First-principles data

A15 IrTi3 (Pm-3n)
functional: DFT-PBEsol
V/N: 15.2 A^3/atom
experimental value: volume = 15.71 Å³/atom (diffraction)

Zr2VMn3 (P63/mmc)
functional: DFT-r2SCAN
remark: the magnetic order is undecided
largest atom-resolved magnetic moment: 2.99 Bohr magnetons
μ0M: 0.47 T
absolute spin polarisation at the Fermi level: 22 %

IrZr2(101) slab (I4/mcm)
functional: DFT-r2SCAN
E_surf: 1.87 J/m2

Pd3Mn2 (I4/mmm)
functional: DFT-r2SCAN
theoretical density: 9.63 g/cm3
E_hull (compound itself excluded from the hull): 18 meV per atom
atomisation energy per atom: 4.23 eV per atom
N(EF): 0.28 per eV per atom

hexagonal La2O3
functional: r²SCAN+rVV10
shear modulus G: 46 GPa
modulus of elasticity in tension: 122 GPa

B20 CoSi
functional: DFT-r2SCAN
V/N: 10.5 A^3/atom

palmierite-type V2Sr3O8(10-11) slab
functional: r²SCAN+rVV10
ionization potential (IP): 4.94 eV

MnZrO3 (R3c)
functional: derived from the RPA on the spins' coupling (on r²SCAN+U's orbitals)
RPA stabilisation of the most favourable antiparallel state with respect to the ferromagnet: 24 meV per magnetic atom